crystal  space group  system  experimental value  method  remark  result
Tl2HgSiSe4  I-42m  under biaxial strain of +3% in the (100) plane, other dimensions fixed  -  DFT-HSE06  -  computed energy gap 1.62 eV
Na2PtS2  Immm  -  -  DFT-PBEsol  -  m_h* (harmonic average over directions) 1.089 mₑ
Cu3Au-type PdCu3  -  -  -  BEEF-vdW  doubtful  average band velocity magnitude at E_F 6.663 10⁵ m/s
Cs2ZrBr5I  I4mm  -1.6% (100) biaxial strain  -  DFT-PBEsol  -  atomic volume 35.8 A^3/atom
Nb3IrPt2  P4/mmm  -  -  DFT-PBEsol  -  atomic volume 15.7 A^3/atom
ZrCuIn5  P4/mmm  -  -  mBEEF  -  density of electronic states g(E) within roughly 0.2 eV on either side of the Fermi level 0.433 states/eV per atom
CaPtAl3  I4mm  -  -  PET-OMAD-S (machine-learned potential)  -  lowest zone-center optical phonon frequency (negative if imaginary) 116.9 cm-1
ZrIr2Pt  P4/mmm  -  -  DFT-PBEsol  -  resistivity ρ at 300 K 8.0 micro-ohm cm
Si2Se  Cmcm  at 2 GPa  -  rVV10  -  lowest zone-center optical phonon frequency (negative if imaginary) 63.70 cm-1
InAl2P3  P3m1  +1% (0001) biaxial strain  -  revM06  -  computed smallest direct gap 4.067 eV
yttrium niobate  Cmc2_1  -  YNbO4 (C2/c): volume 12.36 Å³/atom (diffraction)  MACE-MPA-0 (machine-learned potential)  -  atomic volume 13.8 A^3/atom
Sr2Ca4Te3Se3  C2/m  -  -  MS0  -  m_h* (harmonic average over directions) 0.437 mₑ; ΔH_mix relative to SrCa2Te3 (Immm) and SrCa2Se3 (Immm) 25.43 meV atom⁻¹